Mn1 O6 Sr1 W1 [P312] was studied in r2SCAN, where its θD from the mean sound velocity equals 409.1 K.
Cu2 Hg1 Se2 Si1 Te2 [Aem2] was studied in r2SCAN, where its electron band mass equals 0.08 mₑ.
Within HSE06, AgH2PO4 [Fdd2] is found to have a formation energy of -1.5 eV/atom.
Al1 Ga2 P3 [Cm] (under 2 GPa) was studied in PBEsol+D3, where its cell volume per atom equals 20 Å³/atom.
B1 Ir6 Y2 [Fm-3m] (+2% (001) biaxial strain) was studied in LDA, where its calculated electronic band gap equals 0.0 eV.
Within MACE-MPA-0 (machine-learned potential), Ag1 As8 Cu3 Pt4 [P-3m1] is found to have a polycrystalline shear modulus in the Voigt-Reuss-Hill approximation of 24.51 GPa, an aggregate Young's modulus Y (VRH) of 67.91 GPa, a C11 of 133.7 GPa, a C12 of 90.31 GPa, a C13 of 66.67 GPa and a C33 of 173.6 GPa.
Within HSE06, Ag4Cd2SiGeS8 [Pm] (-1% biaxial strain in the (001) plane) is found to have a unit cell dimension a of 6.567 Å, a b-axis length of 7.688 Å, a lattice parameter c of 7.180 Å, a density of 4.643 g cm⁻³, a mean nearest-neighbour distance of 2.308 Å and a shortest Si–neighbor distance in the first coordination shell of 2.122 Å.
Within HSE06, B1 Mo1 [I4_1/amd] (under 6 GPa) is found to have a cell volume per atom of 10 Å³/atom. When B1 Mo1 (I41/amd) at ambient pressure is measured, the volume is 10.23 Å³/atom (diffraction).
Within HSE06, Cu1 Fe3 Ni7 Pt1 [Pmmm] is found to have a cell volume per atom of 12 Å³/atom.
Within BEEF-vdW, HP1-SiS2 (remark: doubtful) is found to have an electron band mass of 0.94 mₑ.
ordered Mg0.6Hg0.2Zn0.2S [R3m] (+1.5% (11-20) biaxial strain) was studied in HSE06, where its calculated minimum direct band gap equals 2.139 eV, its energy difference ΔE with respect to the unstrained lattice equals 3.134 meV atom⁻¹ and its average in-plane normal stress (+ tensile, − compressive) equals 1.528 GPa.
Within SevenNet-l3i5 (machine-learned potential), Mn5Co6Al [Cmmm] is found to have a frequency of the lowest Γ-point optical mode (negative values denote imaginary frequencies) of 43.71 cm^-1.